Calculations on InGa₃As₂Bi₂ (space group Amm2) with DFT (PBEsol) yield an electronic DOS in a window of about ±0.2 eV centered on the Fermi energy of 0.088 states/eV per atom, an arithmetic mean of the Voigt and Reuss shear moduli of 23.31 GPa, a modulus of elasticity (Hill average) of 60.44 GPa, a polycrystalline Poisson's ratio ν (Hill average) of 0.296, a v_L (polycrystal) of 3.515 km s⁻¹ and a v_t (polycrystal) of 1.892 km s⁻¹.
Calculations on BaLaPd₂P₂ (space group P-3m1) (1.5 GPa) with r2SCAN+SOC yield an electronic DOS in a window of about ±0.2 eV centered on the Fermi energy of 0.246 states/eV per atom.
Calculations on FeAl (space group Imma) (6 GPa) with AM05 yield an electronic DOS in a window of about ±0.2 eV centered on the Fermi energy of 0.825 states/eV per atom, a ⟨v_F⟩ of 1.741 10⁵ m/s and a highest spin magnetic moment among all atomic sites of 0.000 μ_B. As measured, FeAl (Pm-3m) at ambient pressure has an ordered moment of 0 μB (for Fe).
Calculations on CoAl7 (space group P2/m) (on the lattice of AgAl7) with SCAN yield an electronic DOS in a window of about ±0.2 eV centered on the Fermi energy of 0.484 states/eV per atom.
Calculations on TaNi₆Zn (space group P-6m2) with SCAN+rVV10 yield an electronic DOS in a window of about ±0.2 eV centered on the Fermi energy of 0.667 states/eV per atom.
With r2SCAN meta-GGA, we obtain for CdAlB4 (space group Immm) (on the lattice of MgAlB4) an electronic DOS in a window of about ±0.2 eV centered on the Fermi energy of 0.120 states/eV per atom, a direction-averaged Drude plasma frequency of 7.435 eV and a ρ_0λ averaged over transport directions of 11.47 10⁻¹⁶ Ω m².
With DFT-LDA, we obtain for In₃Sn₂ (space group P-3m1) an electronic DOS in a window of about ±0.2 eV centered on the Fermi energy of 0.463 states/eV per atom, an arithmetic mean of the Voigt and Reuss shear moduli of 5.81 GPa, a modulus of elasticity (Hill average) of 16.75 GPa, a single-crystal elastic constant C11 of 51.69 GPa, a single-crystal elastic constant C12 of 46.13 GPa and a single-crystal elastic constant C13 of 43.74 GPa.
Calculations on Au₃AgNi₂ (space group P4/mmm) with r2SCAN+rVV10 yield an electronic DOS in a window of about ±0.2 eV centered on the Fermi energy of 0.872 states/eV per atom, a spin polarization near E_F of -66.67 % and a highest spin magnetic moment among all atomic sites of 0.462 μ_B.
Calculations on NbSe2 (space group P63/mmc) (on the lattice of CuSe2) with DFT (PBEsol) yield an electronic DOS in a window of about ±0.2 eV centered on the Fermi energy of 0.989 states/eV per atom, a direction-averaged Drude plasma frequency of 3.866 eV, a basal-plane Drude plasma energy ħω_p of 3.891 eV, a Drude plasma energy ħω_p along the c axis of 3.815 eV, a ρ_0λ averaged over transport directions of 11.52 10⁻¹⁶ Ω m² and a ρλ figure of merit for basal-plane transport of 11.87 10⁻¹⁶ Ω m². Experiment gives NbSe2 (P63/mmc) a plasma energy of 1.21 eV (along c, from the integrated optical conductivity, on a single crystal). Experiment gives unstrained NbSe2 (P63/mmc) a plasma energy of 2.71 eV (in the basal plane, conductivity sum rule to 8).
With LDA (VWN), we obtain for TiTaGe2 (space group Pmmm) an electronic DOS in a window of about ±0.2 eV centered on the Fermi energy of 0.705 states/eV per atom and a ⟨v_F⟩ of 3.971 10⁵ m/s.
With HSE06 hybrid DFT, we obtain for Ir₂CoNi (space group C2/m) an electronic DOS in a window of about ±0.2 eV centered on the Fermi energy of 0.405 states/eV per atom, a spin polarization near E_F of -23.64 % and a highest spin magnetic moment among all atomic sites of 2.396 μ_B.
Calculations on YNi₂GeAs (space group I4mm) (in the unit cell of YNi₂GeP) with WC yield an electronic DOS in a window of about ±0.2 eV centered on the Fermi energy of 0.435 states/eV per atom.
With PBEsol+U+SOC, we obtain for Lu₃SeP₂ (space group Immm) an electronic DOS in a window of about ±0.2 eV centered on the Fermi energy of 0.233 states/eV per atom.
With r2SCAN meta-GGA, we obtain for V4MoAl (space group P4/mmm) (at 4 GPa) an electronic DOS in a window of about ±0.2 eV centered on the Fermi energy of 0.760 states/eV per atom.
Calculations on Nb₂Co (space group I4/mcm) with WC yield an electronic DOS in a window of about ±0.2 eV centered on the Fermi energy of 0.921 states/eV per atom.
Calculations on Nb₄ZnGaC₂ (space group P-6m2) with N12 yield an electronic DOS in a window of about ±0.2 eV centered on the Fermi energy of 0.391 states/eV per atom.